Calculated properties

## intermetallic Pt₈Pb [I4/mmm, tetragonal]
SevenNet-l3i5 (machine-learned potential) results
remark: without LO-TO splitting
highest optical phonon frequency at Γ: 143 cm⁻¹

## Ag13In3 [Amm2]
GGA-PBEsol results
remark: without LO-TO splitting
highest optical phonon frequency at Γ: 174 cm⁻¹

## Ir7Ga [Fm-3m]
GFN1-xTB (tight binding) results
remark: without LO-TO splitting
highest optical phonon frequency at Γ: 178 cm⁻¹

## ε-FeSi [P213], at 12 GPa
r²SCAN results
remark: without LO-TO splitting
highest optical phonon frequency at Γ: 522 cm⁻¹
experiment: FeSi (cubic B20, P213) at ambient pressure: highest zone-centre phonon = 454 cm⁻¹ (single crystal, 4 K, far-infrared reflectivity)

## LiAu2 [Fd-3m]
DFT-LDA results
remark: without LO-TO splitting
highest optical phonon frequency at Γ: 268 cm⁻¹

## KHCl₂ [P2₁/m, monoclinic]
r2SCAN+rVV10 results
remark: without LO-TO splitting
highest optical phonon frequency at Γ: 2250 cm⁻¹

## zinc vanadium oxide ZnV₂O₆ [Amm2, orthorhombic]
GGA-PBEsol results
remark: without LO-TO splitting
highest optical phonon frequency at Γ: 1083 cm⁻¹
experiment: ZnV2O6 (C2/m): highest zone-centre phonon = 914 cm⁻¹ (powder, Raman)

## Ca3As2 [P63/mmc]
GGA-PBEsol results
remark: without LO-TO splitting
highest optical phonon frequency at Γ: 280 cm⁻¹

## HI3 [P21/m]
r2SCAN+D3(BJ) results
remark: without LO-TO splitting
highest optical phonon frequency at Γ: 2226 cm⁻¹

## intermetallic HfTa₂Cu₃Zn₆ [Cmm2, orthorhombic]
PET-OMat-S (machine-learned potential) results
remark: without LO-TO splitting
highest optical phonon frequency at Γ: 197 cm⁻¹

## C₄H₁₂Br₄FeP [F4̄3m, cubic], +2% (001) biaxial strain
SevenNet-l3i5+D3(BJ) (machine-learned potential) results
remark: without LO-TO splitting
highest optical phonon frequency at Γ: 3046 cm⁻¹

## lead mercury telluride PbHgTe₂ [P4/mmm, tetragonal]
PET-OMat-S (machine-learned potential) results
remark: without LO-TO splitting
highest optical phonon frequency at Γ: 96 cm⁻¹

## intermetallic NpPt [Cmcm, orthorhombic], +1% (001) biaxial strain
PET-OMat-S (machine-learned potential) results
remark: without LO-TO splitting
highest optical phonon frequency at Γ: 120 cm⁻¹

## Cd₂Sn₂STe₃ [Pmmm, orthorhombic]
PET-OMAD-S (machine-learned potential) results
remark: without LO-TO splitting
highest optical phonon frequency at Γ: 160 cm⁻¹

## Nb2MoPt [P4/mmm]
MACE-MPA-0 (machine-learned potential) results
remark: without LO-TO splitting
highest optical phonon frequency at Γ: 191 cm⁻¹

## CsClF₆ [R3̄, rhombohedral]
PET-MAD-S 1.6+D3(BJ) (machine-learned potential) results
remark: without LO-TO splitting
highest optical phonon frequency at Γ: 576 cm⁻¹